Computed values

Co2HfSi2 (space group I4/mmm), +1.5% biaxial strain in the (100) plane; TM; mean atomic volume 13.2 Å^3/atom
ordered In$_{0.5}$Ga$_{0.5}$P$_{0.75}$As$_{0.25}$ (space group Cmm2); LDA; calculated band-gap energy 0.42 eV
SiO$_{2}$ (space group P2$_{1}$), at 8 GPa; WC; calculated lowest direct band-gap energy E$_{dir}$ 5.891 eV; vs observed: SiO2 (P42/mnm) at ambient pressure: optical gap = 8.75 eV (single crystal, 290 K, optical absorption threshold)
w-BN (space group P63mc); HSE06; calculated lowest direct band-gap energy E$_{dir}$ 9.927 eV; vs observed: BN (hexagonal layered, P63/mmc): smallest direct gap = 6.36 eV (film, 300 K, photocurrent excitation spectroscopy)
BiFrN2 (space group Fd-3m, cubic), in the FrNbN2 lattice; LDA+SOC; softest optical mode frequency at q = 0 (negative if unstable) -340.5 cm-1
Ca6MgCd3Ga2 (space group I4mm); SevenNet-0 (machine-learned potential); heat of formation -0.35 eV per atom
Pb$_{3}$ZnSe$_{4}$ (lead zinc selenide) (space group I$\bar{4}$2m); PBEsol; hole conductivity effective mass (directional harmonic mean) 0.506 m_0
Ti2W (space group I4/mmm), +1.5% biaxial strain in the (001) plane; r2SCAN+SOC; electronic density of states near the Fermi level (within about 0.2 eV) 1.657 states/eV per atom; Fermi-surface average of v$_{F}$ 2.474 10⁵ m/s; ΔE vs. the undeformed cell 4.567 meV per atom; average of the two in-plane principal stresses (tension taken as positive) 2.590 GPa
KCd$_{2}$GaSe$_{4}$ (potassium cadmium gallium selenide) (space group I$\bar{4}$); HSE06; calculated band-gap energy 1.58 eV
TiNbSnC (space group P-6m2); PET-OMat-S (machine-learned potential) (remark: without LO-TO splitting); maximum zone-center phonon frequency (no LO-TO splitting) 618 cm-1
KNa$_{2}$TlBrCl$_{3}$ (space group Pm), +3% biaxial strain in the (001) plane, other dimensions held; HSE06+BSE; binding energy E$_{b}$ of the lowest-energy direct exciton 0.794 eV; optical gap (lowest bright exciton) 3.953 eV; 589 nm refractive index with excitonic contributions included 1.966
Ca2AuO2Br (space group R-3m); vdW-DF3-opt2; mean atomic volume 19.6 Å^3/atom
MnMoCo2 (space group P4/mmm); SOGGA; mean atomic volume 11.3 Å^3/atom
ordered Rb$_{0.5}$K$_{0.5}$S$_{0.5}$Se$_{0.5}$ (space group P3m1); PBEsol; maximum zone-centre phonon frequency ω$_{max}$ of the modelled cell 358.6 cm-1
ordered In$_{0.2}$Ga$_{0.8}$As$_{0.4}$Sb$_{0.6}$ (space group Imm2), +1% biaxial strain in the (001) plane; r2SCAN; softest optical mode frequency at q = 0 (negative if unstable) 44.75 cm-1
CO$_{2}$ (space group Pnma), at 2 GPa; r2SCAN+D3(BJ) (remark: without LO-TO splitting); maximum zone-center phonon frequency (no LO-TO splitting) 2428 cm-1; vs observed: CO2 (alpha-CO2 (cubic), Pa-3): highest zone-centre phonon = 2344 cm⁻¹ (film, 65 K, infrared transmission spectroscopy)
CaTaVO$_{6}$ (calcium tantalum vanadium oxide) (space group Cm); r2SCAN; average distance between V and its 5 nearest neighbours 1.867 Å; average distance between Ta and its 5 nearest neighbours 1.959 Å
Li$_{2}$CdSnS$_{3}$Se (space group Cm); HSE06; calculated lowest direct band-gap energy E$_{dir}$ 2.688 eV
Ru$_{4}$NiPd$_{3}$P$_{4}$ (ruthenium nickel palladium phosphide) (space group P$\bar{4}$3m); BEEF-vdW; calculated band-gap energy 0.00 eV
Be2GeTiP4 (space group I-4); r2SCAN; electron band mass 0.46 m_0
intermetallic BaAlAu$_{2}$Zn (space group I$\bar{4}$m2), on the lattice of BaMgAu2Zn; r2SCAN+SOC; calculated band-gap energy 0.00 eV
Ca$_{2}$AuP (calcium gold phosphide) (space group R3m); HSE06; calculated lowest direct band-gap energy E$_{dir}$ 1.124 eV
Ti$_{4}$ZnInP$_{2}$ (titanium zinc indium phosphide) (space group P$\bar{6}$m2); rVV10+U; electronic density of states near the Fermi level (within about 0.2 eV) 0.703 states/eV per atom
CdSnSSe (space group R-3m); HSE06; heat of formation -0.48 eV per atom